Simulation summary

Within HSE06 hybrid DFT, GeReO$_{4}$ (P2$_{1}$/c, #14) is found to have a volume of 10.3 Å³/atom.

Ca$_{3}$Al$_{2}$As$_{4}$ (C2/c, #15) was studied in r²SCAN+rVV10, where its volume equals 23.9 Å³/atom.

Within r2SCAN meta-GGA, BaTi$_{2}$PdAs$_{4}$ (Pmmn, #59) is found to have a volume of 21.8 Å³/atom.

Within r2SCAN meta-GGA, YPdGe (Pmmn) is found to have a volume of 19.4 Å³/atom.

Cd$_{2}$AlAsS$_{2}$ (R3m, #160) was studied in r²SCAN+rVV10, where its volume equals 24.2 Å³/atom.

K2Ga2Te3 (R32) was studied in r²SCANh, where its volume equals 34.5 Å³/atom.

Within r²SCAN+rVV10, In$_{2}$TeSe$_{4}$ (P-1, #2) is found to have a volume of 27.6 Å³/atom.

MnOs$_{2}$B$_{2}$ (P-3m1, #164) was studied in r2SCAN meta-GGA, where its volume equals 11.2 Å³/atom.

Mn3P2 (P-3m1) was studied in r2SCAN meta-GGA, where its volume equals 16.2 Å³/atom.

Within r2SCAN meta-GGA, Cd$_{4}$P$_{2}$I$_{3}$ (Pa-3, #205) is found to have a volume of 29.8 Å³/atom. In the lab, Cd4P2I3 (Pbca) shows a volume of 28.83 Å³/atom (diffraction).

ScTeI$_{7}$ (P2$_{1}$/c, #14) was studied in r²SCAN+rVV10, where its volume equals 40.1 Å³/atom.

Within r2SCAN meta-GGA, Ge$_{3}$MoN$_{3}$ (P6$_{3}$/mmc, #194) is found to have a volume of 13.4 Å³/atom.

PdZrO3 (P21/m) was studied in r2SCAN meta-GGA, where its volume equals 14.2 Å³/atom.

MoGa$_{2}$As$_{4}$ (I-4, #82) was studied in r2SCAN meta-GGA, where its volume equals 24.1 Å³/atom.

Within r2SCAN meta-GGA, RuAl$_{2}$Sn$_{4}$ (P2/m, #10) is found to have a volume of 23.9 Å³/atom.

Within r²SCAN+rVV10, Sn$_{2}$IrO$_{6}$ (P2$_{1}$/c, #14) is found to have a volume of 11.5 Å³/atom.

La12Ni6Sn (Im-3) was studied in r2SCAN meta-GGA, where its volume equals 28.2 Å³/atom.

Rb$_{2}$(NH$_{2}$)Cl (Pmc2$_{1}$, #26) was studied in r²SCAN+rVV10, where its volume equals 19.4 Å³/atom.

Within r2SCAN meta-GGA, In$_{2}$Ge (P-4m2, #115) is found to have a volume of 25.4 Å³/atom.

Within r2SCAN meta-GGA, SrMg$_{2}$In$_{2}$N$_{4}$ (P4/m, #83) is found to have a volume of 14.8 Å³/atom.

Within r2SCAN meta-GGA, orthorhombic YFeO3 (Pnma) is found to have a volume of 11.2 Å³/atom. In experiments on it, the volume is 11.19 Å³/atom (diffraction).

Within r2SCAN meta-GGA, Hf$_{3}$V$_{2}$O$_{8}$ (P2/m, #10) is found to have a volume of 11.8 Å³/atom.

Fe$_{2}$AlSn (Pmn2$_{1}$, #31) was studied in r2SCAN meta-GGA, where its volume equals 14.7 Å³/atom.

Within r²SCAN+rVV10, PtTi$_{2}$Te$_{4}$ (Cm, #8) is found to have a volume of 26.2 Å³/atom.